First-principles data

Compound & Space group & System & Functional & Remark & Result & measured \\
\hline
Ba₂RuTaO₆ & P4/mmm & (001) plane strained biaxially by +3% & DFT-PBE & - & relative change in the (001) interplanar spacing -1.400 % & - \\
rock-salt NaCl & Fm-3m & - & DFT-HSE06 & - & calculated smallest valence-to-conduction band gap at the same k-point 6.567 eV & band gap 9.0 eV \\
LiPd₂Zn & Fm3̄m & - & DFT-PBE & doubtful: differences from other cells or methods may come from unequal k-meshes, smearings or other settings; without LO-TO splitting & ω_max(Γ) 384 1/cm & - \\
L12 SnNi₃ & Pm3̄m & - & DFT-PBE & doubtful & electronic density of states near the Fermi level (within about 0.2 eV) 0.511 states/eV per atom & - \\
SbI3 & P-31m & - & DFT (LDA) & - & mean atomic volume 38.1 A^3/atom & SbI3 (R-3): volume 42.20 Å³/atom (diffraction) \\
VCoNiSi₆ & I4mm & +3% biaxial strain in (001), no Poisson relaxation & DFT-PBE & - & mean nearest-neighbour (NN) spacing 2.378 angstrom; minimum first-shell coordination distance d_min of Ni 2.373 angstrom; longest center-to-vertex distance in the Ni coordination polyhedron 2.386 angstrom & - \\
MgSc₂PbO₆ & Imm2 & - & DFT-PBE & - & conduction-band effective mass 0.41 m₀ & - \\
15R-ZnS & R3m & under uniaxial strain of -2.4% in the [112̄0] direction & mBJ & - & direction-averaged hole mass m_h (harmonic mean) 0.636 m₀ & unstrained ZnS (phase not stated): hole mass 0.59 m_e \\